Crystal; Space group; Case; Method; Result; experiment
L12 Ir3V; -; -; rev-vdW-DF2; density of states within about 0.4 eV of the Fermi energy 0.671 states/eV per atom; -
tetragonal AlCuTi; I4mm; -; r2SCAN+rVV10; density of states within about 0.4 eV of the Fermi energy 0.648 states/eV per atom; -
hexagonal ZnTa3C2; P6_3/mmc; B_C center, sublattice concentration 1/16; r2SCAN+SOC; density of states within about 0.4 eV of the Fermi energy 0.355 states/eV per atom; -
Pt4In7Fe; Immm; close pair; HSE06; "density of states within about 0.4 eV of the Fermi energy 0.343 states/eV per atom; spin polarization P close to the Fermi level -11.32 %; net μ_spin per cell 7.236 μB; maximum local spin moment 3.624 μB"; -
tetragonal GaAu2Y3; P4/mmm; neutral Y_i center, 24-atom simulation cell; r2SCAN; density of states within about 0.4 eV of the Fermi energy 0.551 states/eV per atom; -
Hf3Ti5Si8; Pm; -; PBEsol; density of states within about 0.4 eV of the Fermi energy 0.365 states/eV per atom; -
tetragonal Bi3La4Te; I4/mmm; Ge_Bi center (site 1 of 2), sublattice concentration 1/12; r2SCAN+rVV10; density of states within about 0.4 eV of the Fermi energy 0.286 states/eV per atom; -
o-thulium manganite; -; -; PBEsol; "density of states within about 0.4 eV of the Fermi energy 1.349 states/eV per atom; spin polarization P close to the Fermi level -76.29 %; maximum local spin moment 2.723 μB"; ordered moment 3.75 μB (for Mn, at 2 K, by neutron diffraction, on a powder)
rhombohedral Al3Ni4Hf; R-3m; neutral V_Ni center (next to 5 Al, 3 Hf and 6 Ni), 32-atom simulation cell; r2SCAN; density of states within about 0.4 eV of the Fermi energy 0.491 states/eV per atom; -
orthorhombic tungsten diphosphide (WP2); Cmc2_1; -; PBEsol+SOC; density of states within about 0.4 eV of the Fermi energy 0.194 states/eV per atom; -
LiEuH3; Pm-3m; Na substituting for Li, 1 in 7; HSE06; "density of states within about 0.4 eV of the Fermi energy 0.002 states/eV per atom; net μ_spin per cell 49 μB; maximum local spin moment 6.883 μB"; -
monoclinic TiWSiGe3; C2; neutral V_W center, 36-atom simulation cell; r2SCAN+SOC; density of states within about 0.4 eV of the Fermi energy 0.367 states/eV per atom; -